According to r²SCAN, Cs2Mo7O22 (C2/c) has an average volume per atom of 15.8 Å3/atom. When it is measured, the volume is 15.30 Å³/atom (diffraction). At the r²SCAN level, MgIrGe (P-62m) shows an average volume per atom of 15.9 Å3/atom. According to r2SCAN+rVV10, CaLa5S6 (C2/m) has an average volume per atom of 24.9 Å3/atom. At the r²SCAN level, LiBSe3 (P-1) shows an average volume per atom of 23.5 Å3/atom. According to r²SCAN, CuAgIn (Pnma) has an average volume per atom of 16.9 Å3/atom. According to r²SCAN, Sc12Co5Sn (Immm) has an average volume per atom of 19.5 Å3/atom. According to r²SCAN, NaSc(HPO4)2 (Cc) has an average volume per atom of 11.6 Å3/atom. In the lab, it shows a volume of 11.67 Å³/atom (293 K, diffraction). According to r²SCAN, Nb2AlB6 (P6/mmm) has an average volume per atom of 9.0 Å3/atom.